Calculations on a (001)-oriented film of MgFe2O3 (ca. 13 Å thick) with PBE+D2 yield a near-Fermi-level density of states (DOS, window half-width ≈ 0.2 eV) of 0.510 states/eV per atom, a spin polarization near the Fermi level of -88.83 % and a maximum site-projected spin moment of 3.356 μ_B.

Calculations on an atomically thin sheet of CdPb3O4 (P4mm) (thickness of 2 layers) with LDA yield an average electron effective mass of 0.45 m0.

With PBE+D3(BJ), we obtain for InGaSSe (P3m1) an a-axis lattice constant of 3.812 Å and a unit cell dimension c of 16.11 Å.

With PBEsol, we obtain for W2MoGeSi5 (I4mm) an a-axis lattice constant of 3.218 Å and a unit cell dimension c of 23.65 Å.

Calculations on a ferroelectric lithium tantalate(11-20) slab (5.2-Å-thick slab) with r2SCAN yield a mean NN distance of 1.860 Å, a slab thickness d between the centres of the outermost atoms of 4.809 Å and a minimum nearest-neighbour distance of 1.799 Å.

With HSE06, we obtain for a neutral Ti-on-Ba antisite defect (TiBa) (site 2 of 2) in Ba2SrTi3O9 (Pm) (simulation box of 30 atoms) (remark: doubtful: the moment doesn't fit the electron count, so bands are partly filled on this k-mesh) a calculated largest spacing between adjacent energy levels near the Fermi level of 1.674 eV, a calculated highest occupied to lowest unoccupied eigenvalue gap of 0.000 eV, a net spin magnetic moment per cell of 1.5 μ_B and a maximum site-projected spin moment of 0.792 μ_B.

Calculations on AlGaTeSe (P3m1) with PBE+D4 yield an average electron effective mass of 0.11 m0.

Calculations on AlSiGeTaO8 (I-4m2) with LDA yield a frequency of the highest optical mode at Γ in the computed cell of 1054 cm-1.

Calculations on a ThCoSi3(100) slab (I4mm) (8.3-Å-thick slab) with SevenNet-l3i5 (machine-learned potential) yield a surface energy per unit area of 1.2 J/m2.

Calculations on a neutral W vacancy in WNbS3Te (P3m1) (24-atom cell) with LDA (remark: doubtful) yield a near-Fermi-level density of states (DOS, window half-width ≈ 0.4 eV) of 0.822 states/eV per atom.

With PBEsol, we obtain for an orthorhombic perovskite lanthanum scandate(001) slab (11.3-Å-thick slab) an EA of 1.9 eV.

Calculations on a (001)-oriented film of copper (ca. 11 Å thick) with revPBE yield a near-Fermi-level density of states (DOS, window half-width ≈ 0.2 eV) of 0.342 states/eV per atom.

Calculations on Ru2Co3Si5 (P4/mmm) with r2SCAN yield a near-Fermi-level density of states (DOS, window half-width ≈ 0.4 eV) of 0.486 states/eV per atom.

With PBEsol, we obtain for a neutral vacancy on the Lu sublattice (VLu) in C15 LuAl2 (simulation box of 24 atoms) a near-Fermi-level density of states (DOS, window half-width ≈ 0.4 eV) of 0.436 states/eV per atom.

With PBE+D3(BJ), we obtain for a CuPt-ordered InAlP2(11-20) slab (R3m) (10.0-Å-thick slab) (remark: doubtful: it includes the strain energy of another functional's geometry) a surface energy per unit area of 1.0 J/m2.

Calculations on a C-for-N substitution (CN) (next to 6 Mo) in Mo3CrN4 (P-6m2) (substituted fraction x = 1/16) with PBE (remark: doubtful) yield a near-Fermi-level density of states (DOS, window half-width ≈ 0.4 eV) of 0.537 states/eV per atom.

Calculations on an atomically thin sheet of Sb4S3Se3 (Pmn2_1) (thickness of 2 layers) with r²SCAN+D3(BJ) yield a calculated minimum direct band gap of 1.372 eV. As measured, Sb4S3Se3 (alloy, Pnma) has a band gap of 1.33 eV (nanostructure, optical absorption).

With PBE, we obtain for TaNbN2 (Imm2) a formation energy from the elements of -1.2 eV atom⁻¹.

Calculations on the (100) surface of PtCu6 (C2/m) (8.6 Å film) with MEAM (force field) yield a surface energy per unit area of 1.3 J/m2.

With r2SCAN, we obtain for the neutral O interstitial (O_i) in NaAlSi (P4/nmm) (24-atom supercell, referenced to the pure elements) (remark: doubtful) a ΔEf of -3.5 eV.

Calculations on a Ga3AlN4(010) slab (Cm) (4.7-Å-thick slab) with MACE-MPA-0 (machine-learned potential) yield a surface energy per unit area of 1.8 J/m2.

Calculations on EuY2Se4 (I-42d) with PBE yield a maximum site-projected spin moment of 6.750 μ_B.

With PBE, we obtain for a neutral vacancy on the Si sublattice (VSi) in TaSiC2 (R3m) (28-atom supercell, referenced to the pure elements) a ΔEf of 3.2 eV.

With PBE, we obtain for WTaO4 (P-42_1m) an a-axis lattice constant of 4.963 Å, a unit cell dimension c of 5.700 Å, a ρ of 10.14 g/cm³, a mean NN distance of 2.008 Å and a minimum nearest-neighbour distance of 1.957 Å.